Crystal  Symmetry  System  Theory  Remark  Result  measured
Li2InAl  Fm-3m  fixed Li2AgAl cell  PET-MAD-S 1.6 (machine-learned potential)  without LO-TO splitting  highest Γ-point phonon frequency 403 cm⁻¹  -
Zr2Mo3C3Sn2  P3m1  at 6 GPa  PBE  -  density of states within about 0.2 eV of the Fermi energy 0.649 states/eV per atom  -
VNbO5  Pm  +0.8% biaxial strain in the (001) plane  PET-OMat-S+D3(BJ) (machine-learned potential)  -  E(ε) − E(0) 1.301 meV atom⁻¹; average in-plane stress (tensile positive) 1.972 GPa  -
Ni4SiGe3  Cm  -  r2SCAN+rVV10  -  formation energy per atom -0.29 eV per atom  -
zinc-blende indium phosphide  F-43m  +2% equibiaxial strain in (001)  GFN1-xTB (tight binding)  -  average volume per atom 27.1 Å^3/atom  unstrained InP (F-43m): volume = 25.03 Å³/atom (diffraction)
GeBiSbS4  -  free-standing 2D crystal  PBEsol  doubtful  EA 5.98 eV  -
Sc2TaNbO8  I-4  -  r2SCAN+rVV10  -  average volume per atom 10.8 Å^3/atom  -
Ga2Se2Te  R3m  -  vdW-DF-cx  -  density of states within about 0.2 eV of the Fermi energy 0.280 states/eV per atom  -